First-principles data

HSE06 predicts that KLaIn2I5Cl (P1, no. 1) has a calculated band gap of 3.41 eV.
HISS gives C49 TiSi2 a calculated band gap of 0.00 eV. As measured, TiSi2 (Cmcm) has a band gap of 0 eV (C49, metallic, no gap).
mBJ predicts that KRbMg3GeP4 (P2, no. 3) (uniaxial strain ε = +1.2% along [001]) has a calculated band gap of 1.73 eV.
HSE06 predicts that Ti3WRu4 (P4/mmm, no. 123) has a calculated band gap of 0.00 eV.
DSH predicts that IrPTe (P213) (on the lattice of IrAsTe) has a calculated band gap of 1.69 eV.
evGW@r2SCAN gives MgGeO3 (R32, no. 155) (constrained to the MgSiO3 lattice) a calculated band gap of 7.80 eV. When unstrained MgGeO3 (Pbca) is measured, the optical gap is 5.68 eV (polycrystal, 295 K, diffuse reflectance).
PBEsol gives Ga5PAs3Sb (R3m) (+2.25% uniaxial strain along [11-20], other dimensions held) a calculated band gap of 0.00 eV.
vdW-DF-cx predicts that Ir5Pt (P4/mmm, no. 123) has a calculated band gap of 0.00 eV.
HSE06 gives Rh2Ni2Mg3In (Fmmm) (+3% biaxial strain in the (100) plane) a calculated band gap of 0.00 eV.
HSE06 predicts that Ca2MgS3 (Cc) has a calculated band gap of 4.51 eV.
revTPSS predicts that Ag2ZnGeTe4 (I-4, no. 82) (+3.6% [100]/[001] shear strain) has a calculated band gap of 0.17 eV.
v2-sregTM gives La2Cu2I (P-6m2, no. 187) (constrained to the La2Ni2I lattice) a calculated band gap of 0.00 eV.